{"compound": "rock salt NZr", "space_group": "No. 225", "system": "at 2.5 GPa", "method": "PET-OMAD-S (machine-learned potential)", "remark": "without LO-TO splitting", "highest Γ-point phonon frequency [cm⁻¹]": 514}
{"compound": "zinc blende BSb", "method": "PBEsol", "volume per atom [A^3/atom]": 17.8}
{"compound": "Ge", "method": "LDA (VWN)", "theoretical bandgap energy [eV]": 0.00}
{"compound": "B2 AlOs", "method": "PET-OMAD-S (machine-learned potential)", "volume per atom [A^3/atom]": 13.4}
{"compound": "ScInN2", "space_group": "R3m", "system": "+1.6% biaxial strain in the (0001) plane", "method": "PBE", "volume per atom [A^3/atom]": 15.6}
{"compound": "2H-SnS2", "space_group": "P-3m1", "method": "PBEsol+D3", "theoretical bandgap energy [eV]": 0.80, "experiment": "band gap = 2.1 eV (berndtite)"}
{"compound": "tetragonal CaGeLi2O4", "space_group": "No. 121", "method": "PBEsol", "volume per atom [A^3/atom]": 10.8, "experiment": "volume = 10.89 Å³/atom (diffraction)"}
{"compound": "ceria (CeO2)", "system": "-1.5% biaxial strain in the (001) plane", "method": "r²SCAN", "remark": "doubtful", "me* [m0]": 3.15}